First-principles data

carbon dioxide [Pbcn]
functional: BEEF-vdW
volume: 16.3 Å³ per atom
measured: CO2 (Pa-3): volume = 14.82 Å³/atom (150 K, diffraction)

Cd3GeS3Te [Amm2], -4.5% biaxial strain in the (001) plane
functional: HSE06
calculated band gap: 1.48 eV

Cs2FeF6 [P-3m1], spins alternating (0001) planes
functional: LDA
net magnetic moment: 0.01 μB per atom

WSi8 [I4/mmm]
functional: PBEsol
formation energy: 0.25 eV per atom

CoSb2-type iridium dinitride
functional: LDA
calculated smallest direct gap: 0.911 eV

C10H6Br2AgI4N2 [P-1]
functional: r2SCAN
remark: doubtful: a missing or small moment may come from starting with too little spin, or none
density of states within about 0.4 eV of the Fermi level: 0.114 states/eV per atom

wurtzite-stannite CZGeSe
functional: rVV10
reflectance at 589 nm: 31.50 %
refractive index at 589 nm: 3.073
extinction coefficient at 589 nm: 1.164
refractive index at 193 nm: 1.735
extinction coefficient at 193 nm: 2.062

RuBiO3 [Pm-3m]
functional: PBEsol
volume: 12.1 Å³ per atom